We ran PBE+U on kosmochlor (NaCrSi<sub>2</sub>O<sub>6</sub>) and found that its calculated band gap is 2.70 eV.

We ran r²SCAN+rVV10 on NaOsO<sub>3</sub> [Pnma] and found that its calculated band gap is 0.58 eV. In experiments on it, the band gap is 0.1 eV (extrapolated to 0 K, by optical conductivity).